DFT results

According to r2SCAN+rVV10, orthorhombic ScLuTe₂BrCl [Pmm2] (+3% (001) biaxial strain) has an atomic volume of 32.7 Å^3/atom.
According to r²SCAN, rhombohedral Sb [R-3m] has an atomic volume of 31.7 Å^3/atom. Measurements on it find a volume of 29.96 Å³/atom (4 K, diffraction).
According to DD-r2SCANH, rhombohedral AgCa₂O₆I [R3] (+1.5% uniaxial strain parallel to [1-100]) has a calculated minimum direct band gap of 4.181 eV.
According to PBEsol, Be4Se3O [P-43m] has a lowest zone-center optical phonon frequency (negative if imaginary) of 144.1 cm⁻¹, an average ε∞ of 6.162, a directionally averaged long-wavelength refractive index of 2.482 and a double refraction (ne − no) of 0.000.
According to LDA, tetragonal aluminium nitride (AlN) [P4₂/mnm] (+1.5% uniaxial strain parallel to [110]) has a calculated VBM–CBM gap of 3.86 eV. When unstrained AlN (wurtzite, P63mc) is measured, the band gap is 6.2 eV (300 K, direct).
According to HSE06, orthorhombic rhenium iron boride ReFeB₂ [Amm2] (using the MnFeB₂ cell parameters) (remark: doubtful) has a lowest zone-center optical phonon frequency (negative if imaginary) of 222.1 cm⁻¹.
At the r²SCAN level, GaAl3N3As [P3m1] (-1.6% biaxial strain in the (0001) plane) shows a lattice parameter along the a axis of 3.258 Å, a length of lattice vector c of 11.22 Å, a D_calc of 4.309 g/cm³, a ⟨dNN⟩ of 1.968 Å, a minimum first-shell distance around N of 1.890 Å and a maximum first-shell bond length around nitrogen of 1.979 Å.
At the SCAN+rVV10 level, trigonal barium strontium palladium arsenide BaSrPd₂As₂ [P-3m1] shows an enthalpy of formation of -1.08 eV/atom.